Simulation summary

tetragonal strontium titanate [P4mm] | GW (G0W0@PBE) | computed bandgap energy: 3.35 eV [experiment: SrTiO3 (cubic perovskite, Pm-3m): band gap 3.2 eV]
orthorhombic B2N3Sb [Amm2], using the AlB2N3 cell parameters | rev-vdW-DF2 | computed bandgap energy: 0.00 eV
orthorhombic lithium disilicate [Ccc2], +1% biaxial strain parallel to (001) | HSE06@PBE | computed bandgap energy: 7.04 eV
trigonal zinc silicon nitride [P3m1] | r2SCAN0 | computed bandgap energy: 2.83 eV
Sc2CS [P3m1], -2.25% biaxial strain in the (0001) plane | PBEsol | computed bandgap energy: 1.10 eV
10H-SiC [P3m1], +2% uniaxial strain along [1-100] | revPBE | computed bandgap energy: 1.87 eV [experiment: unstrained SiC (4H, P63mc): band gap 3.3 eV (approximate)]
monoclinic AlAs4Ga4P [Cm] | HSE06@PBE | computed bandgap energy: 1.46 eV
monoclinic ordered GeS0.5Se0.5 [C2/m] | HSE06@PBE | computed bandgap energy: 0.00 eV [experiment: GeS0.5Se0.5 (alloy, Pnma): band gap 1.28 eV (optical absorption)]
rutile-type BeF2 [P42/mnm] | r2SCAN | computed bandgap energy: 9.80 eV
Zn2STe [R3m], -0.8% biaxial strain in the (0001) plane | PBEsol | computed bandgap energy: 0.24 eV [experiment: unstrained ZnS0.5Te0.5 (alloy): band gap 2.36 eV]
trigonal As2CaCd2 [P-3m1] | HSE06@PBE | computed bandgap energy: 0.81 eV
orthorhombic ordered Hf0.5Ti0.5O2 [Pmmm] | PBE0 | computed bandgap energy: 4.14 eV [experiment: Hf0.5Ti0.5O2 (orthorhombic, Pbcn): optical gap 3.42 eV (film, annealed, indirect allowed transition, XPS Hf:Ti 0.38:0.62, optical absorption)]